As measured, unstrained Se (P3121) has a volume of 26.10 Å³/atom (diffraction).
Task: estimate the r2SCAN+D3(BJ) result for trigonal Se (-1% biaxial strain in the (0001) plane).
Answer: mean atomic volume 26.6 Å3/atom

Experiment gives unstrained PtS (P42/mmc) a volume of 18.36 Å³/atom (diffraction).
Q: What does r²SCAN give for PtS (P4_2/mmc) (+3% biaxial strain in the (100) plane)?
A: The mean atomic volume is 19.3 Å3/atom.